DFT results

orthorhombic GeTe | DFT-LDA | theoretical Eg^dir: 0.474 eV
delafossite CuAlO2 in R-3m | GGA-PBEsol | atomic volume: 9.9 A^3/atom [observed: volume = 10.04 Å³/atom (diffraction)]